DFT results

Zr2Mo2C3 in R-3m by MVS -> density of states N(E) averaged over approximately E_F ± 0.2 eV 0.438 states/eV per atom
BaSrSc2F10 in C2 by r2SCAN (remark: doubtful) -> electron effective mass 6.69 mₑ
Ta2In3 in P4/m by LDA -> theoretical E_gap 0.00 eV
PtCu3Al6 in P3m1 by HSE06 -> density of states N(E) averaged over approximately E_F ± 0.2 eV 0.218 states/eV per atom
Mg3Nb2Se8 in C2/m by PBEsol -> formation energy from the elements -0.77 eV per atom
Cu4GeSb3 in Pm-3m by PBEsol (remark: doubtful) -> density of states N(E) averaged over approximately E_F ± 0.2 eV 0.447 states/eV per atom
Cr2Ni2C in R-3m by r2SCAN -> theoretical density 7.642 g cm⁻³, ⟨d_NN⟩ 2.156 angstrom, a 2.669 angstrom, c-axis lattice parameter 24.67 angstrom, average distance from the Ni site to its 12 nearest neighbors 2.582 angstrom
Sn2Zn2SeTe3 in P3m1 by r2SCAN+rVV10 -> theoretical E_gap 0.60 eV
Co6IrPt in P4/mmm by TM -> density of states N(E) averaged over approximately E_F ± 0.2 eV 1.156 states/eV per atom, near-E_F spin polarization -63.64 %, maximum local spin moment 1.907 Bohr magnetons
In2SeS in P2/m by PBEsol (remark: without LO-TO splitting) -> highest-frequency Γ mode without LO–TO splitting 303 cm⁻¹
CoNiCu in P3m1 by r2SCAN -> formation energy from the elements 0.06 eV per atom
C28H12F4N4O2S2 in P-1, at 2 GPa by LDA (remark: doubtful: the gap is so narrow that the bands may be inverted) -> electron effective mass 1.50 mₑ
YNiAg in Pmma by MACE-MPA-0 (machine-learned potential) (remark: without LO-TO splitting) -> highest-frequency Γ mode without LO–TO splitting 193 cm⁻¹
Cd4TaNbO9 in P3c1 by r2SCAN -> electron effective mass 0.40 mₑ
NbRh7 in Fm-3m by GFN1-xTB (tight binding) -> bulk modulus B 209 GPa
CO2 in P4_2/mnm, at 1 GPa by rVV10 -> average volume per atom 12.9 Å³ per atom [lab value: CO2 (Pa-3) at ambient pressure: volume 14.82 Å³/atom (150 K, diffraction)]
C30H20 in P-1, at 2 GPa by rVV10 (remark: doubtful: the cell isn't fully relaxed) -> average volume per atom 8.7 Å³ per atom
AgZn2AlSe4 in Pm by PET-OMat-S (machine-learned potential) -> polycrystalline shear modulus in the Voigt-Reuss-Hill approximation 19.91 GPa, E_VRH 52.80 GPa, ν (Hill average) 0.326, longitudinal wave velocity of the polycrystalline aggregate 3.973 km s⁻¹, aggregate shear-wave velocity V_S 2.018 km s⁻¹, Debye temperature from elastic constants 231.3 K
Ag6CdGa in P4/mmm by r2SCAN -> average volume per atom 17.4 Å³ per atom
K2YAsO4 in P2/m by HSE06 -> theoretical min. direct gap 3.030 eV, median energy of optical excitations 7.386 eV
MgSiAsP in C2, C2 order by LDA -> theoretical E_gap 1.09 eV
Ti2Pd3NiGe3 in Amm2 by r2SCAN -> density of states N(E) averaged over approximately E_F ± 0.2 eV 0.859 states/eV per atom
PdCo2PtSn2 in P3m1 by r2SCAN -> formation energy from the elements -0.07 eV per atom
TiRu3 in I4/mmm by TM -> average volume per atom 14.0 Å³ per atom